DFT results

Crystal; Symmetry; Case; Theory; Remark; Result; lab value
monoclinic C14H24N2NiO15P4; #15; at 2 GPa; HSE06+SOC; -; computed bandgap energy 3.98 eV; -
monoclinic Ba2SiO4; #11; (100) in-plane biaxial strain of -3.6%, no out-of-plane cell relaxation; HSE06; -; electron band mass 0.46 m₀; -
orthorhombic AlBN2; #25; -; revTPSS; -; electron band mass 0.46 m₀; -
MgPb3Sn2Se6; P3m1; -; vdW-DF2; -; heat of formation -0.67 eV atom⁻¹; -
La2STeH2; P-3m1; +2% uniaxial strain along [1-100]; HSE06; -; "computed smallest direct gap 2.489 eV; hole conductivity effective mass (directional harmonic mean) 0.663 m₀; E(ε) − E(0) 2.949 meV per atom; uniaxial stress σ (positive in tension) 2.379 GPa"; -
monoclinic Rb2NbBr6; #12; -; MS-B86bl; doubtful: it includes the strain energy of another functional's geometry; heat of formation -1.28 eV atom⁻¹; -
tetragonal CaTl2Bi2; #139; -; PET-MAD-S 1.6 (machine-learned potential); -; atomic volume 33.6 A^3/atom; -
tetragonal MoMn2Al5; #139; -; r²SCAN; -; net magnetization 0.63 μ_B/atom; -
rhombohedral PdAgSn6; #148; -; GGA-PBEsol; -; bulk modulus B0 65 GPa; -
Zr2TiAg3; P4/mmm; -; GGA-PBEsol; doubtful; net magnetization 0.13 μ_B/atom; -
trigonal PbV2O6; #162; -; CHGNet 0.3.0 (machine-learned potential); -; "Hill shear modulus 18.83 GPa; Young's modulus (Voigt–Reuss–Hill average) 53.39 GPa; elastic tensor component C11 176.4 GPa; elastic tensor component C12 125.7 GPa; elastic tensor component C13 85.76 GPa; elastic tensor component C33 103.7 GPa"; -
cubic K4Ta3NbO12; #229; (111) in-plane biaxial strain of +2%, no out-of-plane cell relaxation; HSE06; -; computed bandgap energy 3.15 eV; -
C7H7NO3S; P-1; at 6 GPa; rVV10; -; frequency of the lowest Γ-point optical mode (negative values denote imaginary frequencies) 73.92 cm-1; -
monoclinic KTaI6; #12; -; r2SCAN+D3(BJ); -; hole conductivity effective mass (directional harmonic mean) 1.309 m₀; -
ScAl6GaAs8; P3m1; -; r²SCAN; -; atomic volume 23.5 A^3/atom; -
orthorhombic In7AlP8; #38; -; PET-MAD-S 1.6 (machine-learned potential); -; frequency of the lowest Γ-point optical mode (negative values denote imaginary frequencies) 53.98 cm-1; -
monoclinic Ti2SnPtS8; #10; -1% isotropic strain within the (001) plane; HSE06+D3(BJ); -; computed smallest direct gap 1.358 eV; -
orthorhombic TiCo3Pd5; #44; -; r²SCAN; -; "density 10.09 g/cm^3; mean nearest-neighbour distance 2.634 Å; unit-cell parameter a 3.780 Å; b lattice parameter 8.085 Å; cell parameter along the c axis 8.148 Å; mean distance between the palladium site and the 12 closest atoms 2.703 Å"; -
orthorhombic Ga2S2Te; #71; -; LDA; doubtful: it includes the strain energy of another functional's geometry; heat of formation -0.40 eV atom⁻¹; -
orthorhombic HfSnMnN; #63; -; HISS; -; computed bandgap energy 0.00 eV; -
trigonal Te; #152; under uniaxial strain of +2.4% in the [0001] direction; HSE06; -; atomic volume 35.9 A^3/atom; unstrained Te (P3121): volume 33.94 Å³/atom (diffraction)
rhombohedral CsRb2Au3Sb2; #166; -; r2SCAN+D3(BJ); -; "hole conductivity effective mass (directional harmonic mean) 0.454 m₀; median photon energy of the optical transitions 3.211 eV"; -
SnBiSe3; R-3; -1.6% biaxial strain in the (0001) plane; HSE06+D3; -; atomic volume 29.4 A^3/atom; -
monoclinic Ag3Pd2Sn; #5; at 2.5 GPa; r²SCAN; -; "unit-cell parameter a 8.663 Å; b lattice parameter 5.076 Å; cell parameter along the c axis 5.539 Å; density 10.83 g/cm^3; mean nearest-neighbour distance 2.788 Å; shortest Pd–X distance (X in the first shell) 2.777 Å"; -
orthorhombic MgHg2Zn3Te6; #25; at 1 GPa; GLLB-SC; -; hole conductivity effective mass (directional harmonic mean) 0.209 m₀; -
rhombohedral In3GaTe2Se2; #160; +1.2% isotropic strain within the (0001) plane; HSE06+D3; -; "computed smallest direct gap 0.466 eV; E(ε) − E(0) 2.313 meV per atom; average in-plane stress (σxx + σyy)/2 (tensile > 0) 0.830 GPa"; -
tetragonal AuAlTi2O6; #123; at 12 GPa; AM05; -; computed bandgap energy 0.00 eV; -
tetragonal LiAgAlInS4; #82; +2.25% shear deformation between [001] and [100]; PET-OMat-S+D3(BJ) (machine-learned potential); -; "E(ε) − E(0) 0.869 meV per atom; shearing stress 0.582 GPa"; -
CAl4Br6O; R3m; -; r2SCAN+D3(BJ); -; hole conductivity effective mass (directional harmonic mean) 1.214 m₀; -
Ca2MgZnN; P4/mmm; -; LDA; -; atomic volume 19.2 A^3/atom; -
hexagonal NbAu2; #191; +1% isotropic strain within the (0001) plane; PET-OMAD-S (machine-learned potential); -; atomic volume 17.0 A^3/atom; unstrained NbAu2 (P6/mmm): volume 16.69 Å³/atom (diffraction)
rhombohedral La2CoAlO6; #148; -; r2SCAN+rVV10; -; heat of formation -3.17 eV atom⁻¹; -